Ti3TaC2N2 (R-3m), +1.5% biaxial strain in the (10-10) plane | PET-OMAD-S (machine-learned potential) | volume 10.1 Å³/atom
Sc4In2BN7 (I4mm) | PBEsol | volume 11.2 Å³/atom
Au2SnBi (Pmmn) | PBEsol | calculated band gap 0.00 eV
Ti3Nb3Ge4 (Amm2) | PBEsol | ΔHf -0.66 eV atom⁻¹
CaHgZnSi2 (I-4m2) | SCAN (remark: doubtful: it includes the strain energy of another functional's geometry) | ΔHf -0.20 eV atom⁻¹
ZrW2TiC4 (C2/m) | PBEsol | average DOS within approximately ±0.2 eV of the Fermi level 0.314 states/eV per atom
Na2BePbP2 (P3m1) | B1WC | calculated lowest direct bandgap 1.374 eV
Co2PdFe9 (P4/mmm) | PBEsol+DMFT | highest long-lived on-site d-electron moment in the paramagnetic (PM) phase 2.188 μB | largest unscreened (instantaneous) d-shell local moment 2.555 μB
NpSi2 (neptunium disilicide) (C2/c), +4.5% biaxial strain in the (001) plane, other dimensions held | HSE06 | average DOS within approximately ±0.4 eV of the Fermi level 0.483 states/eV per atom
Bi2O2Se (bismuth oxyselenide) (I4/mmm), +0.75% uniaxial strain along [100] | LAK | volume 19.6 Å³/atom; vs observed: unstrained Bi2O2Se (I4/mmm): volume 18.49 Å³/atom (diffraction)
C10H16N2O2 (P-1), at 1 GPa | r²SCAN+D3(BJ) (remark: doubtful) | electron effective mass m* 2.03 mₑ
SnIBr2 (C2/m), -3% biaxial strain in the (001) plane | evGW0@r²SCAN | calculated lowest direct bandgap 4.552 eV